Ge$_2$Ga$_2$S$_5$ [P$\bar{3}$m1, trigonal]
functional: OFR2
remark: doubtful: it includes the strain energy of another functional's geometry
E$_{form}$: -0.44 eV per atom

NbIr [P4/mmm, tetragonal], +2% uniaxial strain along [001]
functional: PBEsol+DMFT
maximum PM-phase persistent d-shell moment: 0.112 μ_B
largest unscreened (instantaneous) d-shell local moment: 1.713 μ_B
m*/m$_{band}$: 1.065

CoNiGa$_2$ [P4/mmm, tetragonal], P4/mmm order with 11% unlike pairs
functional: r2SCAN meta-GGA
E$_{form}$: -0.27 eV per atom

Ni$_{12}$AlSb$_3$ [P4/mmm, tetragonal]
functional: vdW-DF-C09
remark: doubtful: it includes the strain energy of another functional's geometry
E$_{form}$: -0.15 eV per atom

FeInF6 [R-3m]
functional: r2SCAN meta-GGA
remark: not the ground state
volume: 11.0 Å³/atom

Cr4NiGaC2 [P-6m2], +1.5% uniaxial strain along [11-20]
functional: MN12-L
D(E) averaged from about 0.2 eV below to about 0.2 eV above E$_F$: 0.871 states/eV per atom

Sr$_4$PBr$_5$ [C2/m, monoclinic]
functional: r2SCAN meta-GGA
avg. NN distance at the P site (6 neighbors): 3.034 Å

C$_3$H$_6$N$_{10}$O$_3$ [P1, triclinic], at 4 GPa
functional: r²SCAN+D3(BJ)
remark: doubtful
CBM effective mass: 4.65 m₀

W2FeB2 [P4/mbm]
functional: mBEEF
theoretical bandgap: 0.00 eV

Co$_2$S [Cmcm, orthorhombic], at 8 GPa
functional: DFT-LDA
D(E) averaged from about 0.2 eV below to about 0.2 eV above E$_F$: 0.876 states/eV per atom

C$_8$H$_4$P$_2$ [P2$_1$/c, monoclinic]
functional: TASK
remark: doubtful
CBM effective mass: 1.56 m₀

GeBi$_2$Sb$_2$Te$_7$ [P$\bar{3}$m1, trigonal]
functional: rev-vdW-DF2
theoretical minimum vertical band gap: 0.247 eV

gamma-TeO2 [P212121], +4.5% shear strain between [010] and [100]
functional: r2SCAN meta-GGA
CBM effective mass: 0.65 m₀

NaInHfF$_6$ [P312, trigonal], +3% biaxial strain in the (10-10) plane
functional: HSE06+BSE
lowest direct exciton binding energy: 1.344 eV
photon energy of the first optically allowed exciton resonance: 4.340 eV
refractive index at λ = 589 nm from the Bethe–Salpeter equation: 1.739

Cs$_2$PbTe$_2$ [Ibam, orthorhombic], +2.4% biaxial strain in the (001) plane
functional: HSE06 hybrid DFT
a-axis length: 8.663 Å
unit-cell edge length b: 16.00 Å
unit cell dimension c: 7.738 Å
ρ: 4.509 g/cm^3
mean nearest-neighbour (NN) spacing: 3.488 Å
min. Te–1NN distance: 3.165 Å

Nb$_4$InSnC$_2$ [P$\bar{6}$m2, hexagonal]
functional: PET-OMAD-S (machine-learned potential)
wavenumber of the lowest-lying optical phonon at the Brillouin zone centre (negative if imaginary): 68.88 cm-1

Eu$_2$BiSb$_2$ [Immm, orthorhombic], +2% uniaxial strain along [010]
functional: PET-OMat-S (machine-learned potential)
volume: 32.3 Å³/atom

MgTiCdGa [Pmmm], -1.5% biaxial strain in the (010) plane, other dimensions held
functional: LAK
D(E) averaged from about 0.2 eV below to about 0.2 eV above E$_F$: 0.431 states/eV per atom
average band velocity magnitude at E$_F$: 4.656 10⁵ m/s

Ti$_3$Co$_3$Si$_2$Ge [P$\bar{6}$, hexagonal]
functional: DFT-LDA
E$_{form}$: -0.83 eV per atom

HfSn$_4$Se$_7$Te$_3$ [P3m1, trigonal]
functional: r²SCAN+rVV10
E$_{form}$: -0.54 eV per atom

tetragonal WO3 [P4/ncc], -1.5% uniaxial strain along [001]
functional: DFT (PBEsol)
remark: doubtful: the cell's symmetry or starting geometry may have kept it from a lower structure
threshold energy for strong absorption (10 per micrometer): 1.887 eV
reflectivity R(λ = 589 nm): 30.25 %
index of refraction n for 589 nm light: 3.228
imaginary refractive index (589 nm): 0.796
index of refraction n for 193 nm light: 1.131
imaginary refractive index (193 nm): 0.430
experiment: unstrained WO3 (P21/c): refractive index 2.5 (single crystal, 298 K, mean of principal indices, modified Chaulnes method)

TiRhCo$_2$ [P4/mmm, tetragonal]
functional: LAK
remark: doubtful: it includes the strain energy of another functional's geometry
E$_{form}$: -0.07 eV per atom

W$_2$Mn$_3$Co [R$\bar{3}$m, rhombohedral]
functional: r2SCAN meta-GGA
reflectivity R(λ = 589 nm): 64.20 %
index of refraction n for 589 nm light: 3.166
imaginary refractive index (589 nm): 4.245
index of refraction n for 193 nm light: 1.038
imaginary refractive index (193 nm): 2.779

Sb$_3$GaS$_4$Te$_2$ [Cm, monoclinic], on the lattice of In3GaS4Te2
functional: r2SCAN meta-GGA
mean nearest-neighbour (NN) spacing: 2.480 Å
avg. NN distance at the Sb site (4 neighbors): 2.790 Å

Be3CdHg3S7 [R3m]
functional: r2SCAN meta-GGA
directionally averaged hole effective mass (harmonic mean): 0.371 m₀

Ta$_3$Co$_2$ [I4/mmm, tetragonal]
functional: DFT (PBEsol)
wavenumber of the lowest-lying optical phonon at the Brillouin zone centre (negative if imaginary): 93.11 cm-1

L10 CoPt
functional: rSCAN
net spin moment: 1.21 Bohr magnetons per atom
experiment: net moment 1.2 μB/atom

Hf$_4$GaO$_8$ [F$\bar{4}$3m, cubic], -0.5% biaxial strain in the (001) plane
functional: HSE06 hybrid DFT
volume: 15.0 Å³/atom

AgH$_2$OCl [Pmma, orthorhombic], +1% biaxial strain in the (001) plane
functional: DFT-LDA
theoretical bandgap: 1.41 eV

GaAlNAs [P3m1, trigonal]
functional: HSE06 hybrid DFT
theoretical bandgap: 0.00 eV

LaScO2Se [Cmcm], +1.2% uniaxial strain along [100]
functional: HSEsol
theoretical bandgap: 3.01 eV

TaCo$_3$Al$_2$ [P4/mmm, tetragonal]
functional: DFT-LDA
D(E) averaged from about 0.2 eV below to about 0.2 eV above E$_F$: 0.496 states/eV per atom